rhombohedral K2O3Sn2; r2SCAN; density: 4.06 g/cm³; energy above competing phases: 5 meV/atom; cohesive energy: 3.98 eV/atom; vs experiment: density 3.98 g/cm³ (rhombohedral)
InTaOF4 [P-1]; HSE06; calculated least direct gap: 3.21 eV; calculated band gap with spin-orbit coupling: 2.88 eV
orthorhombic CuORb [#63]; r²SCAN+rVV10; volume: 22.9 Å³/atom; vs experiment: CuORb (I4/m): volume 22.12 Å³/atom (diffraction)
orthorhombic thallium calcium chloride [#62]; r2SCAN; electronic permittivity: 3.27
orthorhombic Cl3In2Tl [#63]; vdW-DF-cx; density: 5.25 g/cm³
tetragonal LuS2Y [#123]; r2SCAN; volume: 20.2 Å³/atom
hexagonal AgCdY(30-32) surface [#189]; PBEsol; work function: 3.58 eV
hexagonal GaNaSn [#187]; r2SCAN; volume: 23.2 Å³/atom
monoclinic BeCuF4 [#14]; r²SCAN+rVV10; energy above competing phases: 33 meV/atom
2H-LiTaS2 [P63/mmc]; HSE06; calculated least direct gap: 2.13 eV
defect chalcopyrite cadmium thioaluminate [#82]; HSE06; volume: 22.9 Å³/atom; vs experiment: volume 22.82 Å³/atom (diffraction)
B2 TcV; r2SCAN; formation energy: -0.45 eV/atom